First-principles data

Hf2GeN (space group P6_3/mmc), +1.2% (0001) biaxial strain / HSE06 / volume per atom: 15.4 Å³/atom
Sc2Co3Ir (space group R-3m) / HSE06 (remark: doubtful: a missing or small moment may come from starting with too little spin, or none) / volume per atom: 13.7 Å³/atom
orthorhombic cadmium stannate, ε_[001] = +2.25%, uniaxial / r2SCAN / volume per atom: 12.8 Å³/atom; vs experiment: unstrained Cd2SnO4 (Pbam): volume 12.51 Å³/atom (diffraction)
In4N2PSb (space group P3m1), -2% biaxial strain in the (0001) plane / CHGNet 0.3.0 (machine-learned potential) (remark: doubtful: it relaxed to a cell whose proportions differ from the given one's by over 8%) / volume per atom: 21.6 Å³/atom
Ca2WSe5 (space group C2) / PET-OMAD-S (machine-learned potential) / volume per atom: 28.9 Å³/atom
strontium orthoplumbate (Sr2PbO4) (space group Pbam) / HSE06 / volume per atom: 15.6 Å³/atom; vs experiment: volume 15.47 Å³/atom (diffraction)
Nb5Mo3 (space group P4/mmm), at 3 gigapascals / PET-OMat-S (machine-learned potential) / volume per atom: 17.0 Å³/atom
Mg2NiN2 (space group C2/m), +1.5% (001) biaxial strain / r2SCAN / volume per atom: 12.3 Å³/atom
HfTi2NbN4 (space group Pmm2) / PBEsol / volume per atom: 10.2 Å³/atom
LaTi2PdRh (space group I4mm) / MACE-MPA-0 (machine-learned potential) / volume per atom: 20.7 Å³/atom
ScPtPdIn (space group F-43m), -3.6% (111) biaxial strain / r2SCAN+SOC / volume per atom: 16.8 Å³/atom
AuGeAs2 (space group C2/m), at 5 gigapascals / HSE06 / volume per atom: 19.0 Å³/atom